Q: What does PBE give for the (110) surface of B2 FeRh (Pm-3m) (8.5 Å film)?
A: The net spin moment is 2.1 μ_B/atom.

Task: estimate the PBEsol result for a neutral Zr-on-Hf antisite (ZrHf) (site 1 of 2) in Hf3ZrO8 (Pmm2) (supercell of 48 atoms).
Answer: average displacement of first-nearest-neighbor atoms away from the defect site 0.009 Å and greatest distance moved by any host atom 0.009 Å

Task: estimate the PBEsol result for KInTe2(101) surface (I4/mcm) (film thickness 5.5 Å).
Answer: average nearest-neighbor distance 2.977 Å, slab thickness d between the centres of the outermost atoms 4.075 Å and minimum interatomic distance 2.791 Å

Q: What does PBE give for Si4SnGe3 (P-43m)?
A: The ΔHf is 0.1 eV per atom.

Q: What does MACE-MPA-0 (machine-learned potential) give for La2Co3(110) surface (Cmce) (film thickness 6.4 Å)?
A: The surface energy γ is 1.1 J m-2.

Q: What does PBE give for IrNi3Ge2Si2 (Pm)?
A: The mass density is 8.681 g/cm³, the average nearest-neighbor distance is 2.355 Å, the a is 5.345 Å, the b-axis lattice constant is 3.439 Å, the cell length c is 11.86 Å and the lattice angle β of the conventional cell is 90.09 deg.

Task: estimate the PBE result for a neutral K vacancy (VK) in K2PtF6 (P-3) (supercell of 27 atoms).
Answer: total magnetic moment per cell 1 Bohr magnetons and highest spin moment of any atom 0.173 Bohr magnetons

Q: What does PBE give for GaBNSb (P3m1)?
A: The electronic density of states near the Fermi level (within about 0.2 eV) is 0.127 states/eV per atom.

Task: estimate the PBE result for a substitutional In impurity at the Sn site (InSn) (site 2 of 4) in La3Sn7 (Cmmm) (14.3% In doping).
Answer: a 4.647 Å, b-axis lattice constant 26.30 Å, cell length c 4.717 Å, average bond length at the dopant site (10 nearest neighbors) 3.357 Å and relative variation of the volume per atom -0.128 %

Q: What does PBE give for corundum-type In2O3(0001) surface (film thickness 7.4 Å)?
A: The electron affinity (EA) is 5.0 eV.
When In2O3 (Ia-3) is measured, the electron affinity is 4.5 eV.

Task: estimate the LDA result for D022 TaAl3 (I4/mmm).
Answer: electronic density of states near the Fermi level (within about 0.2 eV) 0.154 states/eV per atom and Fermi-surface average of vF 3.463 10⁵ m/s

Q: What does PBEsol give for B2 NiMn(110) surface (Pm-3m) (film thickness 6.1 Å)?
A: The average nearest-neighbor distance is 2.433 Å, the slab thickness d between the centres of the outermost atoms is 4.144 Å and the minimum interatomic distance is 2.378 Å.

Task: estimate the LDA result for MgCdSe2 (P3m1).
Answer: calculated min. direct gap 0.988 eV

Q: What does PBE give for HfSiO4(110) surface (I41/amd) (film thickness 4.7 Å)?
A: The surface energy γ is 1.2 J m-2.

Q: What does r2SCAN give for D019 Ti3Ga(0001) surface (P63/mmc) (film thickness 20.7 Å)?
A: The work function Φ is 4.1 eV.

Q: What does PBE give for a substitutional Co impurity at the Pt site (CoPt) in B19 TiPt (Pmma) (1 of 16 replaced)?
A: The a is 4.611 Å, the b-axis lattice constant is 2.775 Å, the cell length c is 4.863 Å, the average bond length at the dopant site (12 nearest neighbors) is 2.747 Å and the relative variation of the volume per atom is -0.849 %.

Task: estimate the PBE result for Nb3Zr2N5 (C2/m).
Answer: electronic density of states near the Fermi level (within about 0.4 eV) 0.396 states/eV per atom

Q: What does optB88-vdW give for NbSe2 (R-3m)?
A: The mean atomic volume is 23 Å3/atom.
As measured, NbSe2 (P-6m2) has a volume of 21.56 Å³/atom (diffraction).

Q: What does LDA (VWN)+SOC give for Ru2Al3(001) surface (I4/mmm) (film thickness 21.4 Å) (remark: doubtful)?
A: The electronic density of states near the Fermi level (within about 0.2 eV) is 0.230 states/eV per atom.

Q: What does HSE06@PBE give for Mg5CdO6 (C2/m)?
A: The calculated widest DOS gap near the Fermi level EF is 4.421 eV and the calculated highest occupied to lowest unoccupied eigenvalue gap is 4.421 eV.

Q: What does r2SCAN give for the (11-20) surface of Re3N (P-6m2) (7.0 Å film)?
A: The work function Φ is 4.8 eV.

Q: What does PBEsol give for Sr4Te3Se (Pm-3m)?
A: The B0 is 37 GPa.

Q: What does RPBE give for layered LiCoO2(11-20) surface (film thickness 4.2 Å)?
A: The work function Φ is 4.1 eV.
Measurements on LiCoO2 (R-3m) find a work function of 4.36 eV (p-type).

Task: estimate the PBEsol result for cubic Laves phase NbCr2 (remark: doubtful).
Answer: electronic density of states near the Fermi level (within about 0.4 eV) 1.013 states/eV per atom

Task: estimate the PET-MAD-S 1.6 (machine-learned potential) result for the (010) surface of AlBNP (Cm) (4.6 Å film).
Answer: surface energy γ 1.1 J m-2

Task: estimate the r²SCAN+SOC result for the (110) surface of TaWMo2 (Fm-3m) (9.0 Å film) (remark: doubtful: it includes the strain energy of another functional's geometry).
Answer: surface energy γ 3.1 J m-2

Task: estimate the PBE result for PdNiAg2(110) surface (Pmmm) (film thickness 4.6 Å).
Answer: net spin moment 0.2 μ_B/atom

Task: estimate the PBEsol result for MgHg2(100) surface (I4/mmm) (film thickness 5.9 Å) (remark: doubtful).
Answer: electronic density of states near the Fermi level (within about 0.2 eV) 0.559 states/eV per atom

Task: estimate the LDA result for a sheet of HfZr2SnS8 (Cm) (2 layers).
Answer: electron affinity (EA) 5.8 eV

Task: estimate the PBEsol result for Sn3SiGe4 (P-43m).
Answer: electronic density of states near the Fermi level (within about 0.4 eV) 0.062 states/eV per atom and energy of mixing ΔE_mix (reference states: SiGe and SnGe, both in space group F-43m) 28.68 meV per atom

Q: What does PBE give for the (100) surface of rutile VO2 (P42/mnm) (11.3 Å film)?
A: The electronic density of states near the Fermi level (within about 0.2 eV) is 0.423 states/eV per atom, the degree of spin polarisation around EF is 97.02 % and the highest spin moment of any atom is 1.258 Bohr magnetons.

Task: estimate the PBE result for cubic LaOF(110) surface (F-43m) (film thickness 10.2 Å).
Answer: average nearest-neighbor distance 2.405 Å, slab thickness d between the centres of the outermost atoms 8.608 Å and minimum interatomic distance 2.287 Å